Computed values

[PBEsol] GdS (Fm-3m), (110) surface, 9.8 Å film (remark: not the ground state): total magnetic moment per atom = 3.5 Bohr magnetons per atom
[PBE] Li2GaPTe (P4/mmm), (110) surface, 7.7 Å film: density of states N(E) averaged over approximately E_F ± 0.2 eV = 0.410 states/eV per atom
[PBE] BaPd2As2 (P2/m, #10), neutral interstitial barium, 30-atom cell, from the pure elements (remark: doubtful: it includes the strain energy of another functional's geometry): defect formation enthalpy ΔH_f = 3.0 eV
[PBEsol] MgGeN2 (R-3m), (11-20) surface, 5.9 Å film: VBM depth below vacuum = 4.6 eV
[PBEsol] HfVN2 (P-6m2), (11-20) surface, 3.6 Å film: total magnetic moment per atom = 0.3 Bohr magnetons per atom
[LDA] CsI3 (010) surface (Pnma, #62), 13.6 Å film (remark: doubtful: it includes the strain energy of another functional's geometry): surface energy per unit area = 0.1 J m⁻²
[WC] A-type Y2O3 (0001) surface, 5.9 Å film: VBM depth below vacuum = 6.4 eV
[PBEsol] MgZnSn2O6 (R3, #146): computed energy gap = 1.8 eV
[r2SCAN] ZrTiN2 (P4/mmm), neutral O interstitial, 32-atom cell, from the pure elements (remark: doubtful: it includes the strain energy of another functional's geometry): defect formation enthalpy ΔH_f = -0.5 eV
[r2SCAN] Si3Ge2Sn (P3m1, #156), neutral hydrogen interstitial, 24-atom cell (remark: doubtful): net spin magnetisation per cell = 0.326 μ_B, largest local magnetic moment (spin contribution) = 0.046 μ_B
[PBE+D3(BJ)] Al2SeS (P-6m2), neutral Al-on-S antisite, 32-atom cell: average nearest-neighbor outward relaxation at the defect site = 0.360 Å, maximum host-atom displacement Δr_max = 0.423 Å
[PBE] wurtzite InN (11-20) surface, 10.7 Å film: electron affinity = 5.0 eV; vs measured: InN (P63mc): electron affinity 5.8 eV
[PBE] TlPbI3 (Cmcm, #63): ΔE_f = -0.8 eV/atom
[MACE-MPA-0 (machine-learned potential)] ordered Ge0.125Si0.875 (R3m, #160), cobalt dopant on a silicon site (site 7 of 7), 1 in 28: substitution energy E_sub = 1.2 eV
[PBEsol] Ru4Co3 (11-20) surface (R-3m, #166), 3.9 Å film: density of states N(E) averaged over approximately E_F ± 0.2 eV = 1.710 states/eV per atom, spin polarization near the Fermi level = -21.97 %, largest local magnetic moment (spin contribution) = 1.510 μ_B
[MACE-MPA-0 (machine-learned potential)] VMoCo2Si2 (Pmn2_1, #31): cell volume per atom = 12 Å³/atom
[PBEsol] orthorhombic NaO4Cl (001) surface (Cmcm, #63), 3.6 Å film: electron affinity = 1.9 eV
[rSCAN] 1T-PtSe2 (P-3m1), Bi substituting for Se, under +1.6% of biaxial strain in the (0001) plane, 1 in 18: density of states N(E) averaged over approximately E_F ± 0.4 eV = 0.225 states/eV per atom
[r2SCAN] ZrO2 (100) surface (Pca2_1, #29), 5.3 Å film: VBM depth below vacuum = 7.6 eV
[PBE] T2-MgAl2C2 (P-3m1): cell volume per atom = 12 Å³/atom; vs measured: volume 11.49 Å³/atom (298 K, diffraction)
[PBE] ordered In0.75Ga0.25N (Pm, #6): average distance between Ga and its 4 nearest neighbours = 2.017 Å
[r2SCAN] Na2CO3 (C2/m): unit-cell parameter a = 8.812 Å, lattice constant b = 5.276 Å, lattice parameter c = 5.951 Å, β (conventional cell) = 103.1 degrees; vs measured: a = 8.905, b = 5.237, c = 6.045 Å (on the paper's own axes)
[SevenNet-l3i5 (machine-learned potential)] Mg2ZnO3 (C2/m, #12): cell volume per atom = 10 Å³/atom
[r2SCAN+rVV10] TiNbMo2 (010) surface (Imm2, #44), 8.8 Å film (remark: doubtful: it includes the strain energy of another functional's geometry): surface energy per unit area = 2.8 J m⁻²
[LDA] NiCu3 (Pmmm): mean magnitude of the group velocity on the Fermi surface = 5.129 10⁵ m/s
[r2SCAN] 1T-NiTe2 (11-20) surface, 5.8 Å film: work function φ = 4.8 eV; vs measured: NiTe2 (P-3m1): work function 4.5 eV (single crystal, (0001) face, 300 K, low-energy cutoff in two-photon photoemission)
[PBE] Hf2BO (R-3m, #166): density of states N(E) averaged over approximately E_F ± 0.4 eV = 0.288 states/eV per atom
[GW (G0W0 from PBE)] α-WO3 (P4/nmm, #129): computed energy gap = 1.1 eV; vs measured: WO3 (phase not stated): band gap 2.7 eV (indirect, approximate)
[rSCAN] hexagonal close-packed Zr, neutral carbon interstitial, 36-atom cell: density of states N(E) averaged over approximately E_F ± 0.4 eV = 0.892 states/eV per atom
[WC] MgCdZn3S5 (11-20) surface (R3m, #160), 7.7 Å film: VBM depth below vacuum = 6.2 eV
[PBEsol] NbAsP (100) surface (C2/m, #12), 4.0 Å film: work function φ = 4.6 eV
[r2SCAN+D4] cubic diamond (C), substitutional silicon dopant, 1 in 32 (remark: doubtful: it includes the strain energy of another functional's geometry): substitution energy E_sub = 3.7 eV